Computed values

compound	space group	system	functional	remark	result	measured
rutile-type SiO₂ (100)	-	12.6 Å film	SevenNet-0 (machine-learned potential)	-	surface energy 1.05 J/m2	SiO2 (amorphous): mean surface energy = 0.26 J/m² (296 K, total surface energy, anhydrous, heat of solution)
tetragonal ordered ZnTe₀.₂₅Se₀.₅S₀.₂₅	P4̄2m	-	PBEsol	-	ΔHf -0.60 eV/atom	-
monoclinic Mg₆S₂Se₃Te	Pm	-	LDA	-	conduction-band effective mass 0.19 mₑ	-
monoclinic ordered Al₀.₂₅Ga₀.₇₅N	Cm	-	r2SCAN	-	mean Al–neighbor distance (4 nearest neighbors) 1.903 Å	-
monoclinic ordered MoSSe₀.₅Te₀.₅	Cm	-	HSE06@PBE	-	theoretical smallest direct gap 1.780 eV	-
rhombohedral ordered Sc₀.₅In₀.₅N (101̄0)	R3̄m	3.8 Å film	PBE	-	E_vac − E_CBM 4.04 eV	-
tetragonal ordered Hf₀.₂Zr₀.₈N	I4/m	neutral N self-interstitial (Nᵢ), 30-atom cell, from the pure elements	r2SCAN	-	formation energy 2.33 eV	-
MgSnBr₆	-	2D slab	PBE	-	ionization potential (IP) 7.32 eV	-
NbO	Pm-3m	Sb substituting for Nb, 8.33% Sb	LAK	-	electronic DOS in a window of about ±0.4 eV centered on the Fermi energy 0.329 states/eV per atom	-
Zr2AlC MAX phase	P63/mmc	B substituting for C, 1 in 8	LDA	-	electronic DOS in a window of about ±0.4 eV centered on the Fermi energy 0.449 states/eV per atom	-
trigonal ordered Cd₀.₅Zn₀.₅Se₀.₅Te₀.₅ (112̄0)	P3m1	4.3 Å film	revPBE	doubtful: it includes the strain energy of another functional's geometry	surface energy 0.08 J/m2	-
rhombohedral PtNiS₂	R3m	2D slab, 1 layer	SevenNet-l3i5 (machine-learned potential)	doubtful: it includes the strain energy of another functional's geometry	ΔHf -0.12 eV/atom	-
GaAl2As3	P3m1	neutral As-on-Ga antisite, 24-atom cell, from the pure elements	r2SCAN	-	formation energy 2.35 eV	-
α-PbO2-type GeO₂	-	-	rev-vdW-DF2	-	V/N 9.6 Å³/atom	GeO2 (P42/mnm): volume = 9.22 Å³/atom (diffraction)
orthorhombic ordered In₀.₅Al₀.₅As₀.₅Sb₀.₅	Pmm2	neutral Sb antisite on the Al site (Sb_Al), 32-atom cell, from the pure elements	PET-OMat-S (machine-learned potential)	-	formation energy 1.48 eV	-
trigonal ZnCd₂Se₂Te	P3m1	-	r2SCAN	-	theoretical largest eigenvalue gap in the neighborhood of the Fermi level 1.024 eV; theoretical energy separation between the highest filled and lowest empty states 1.024 eV	-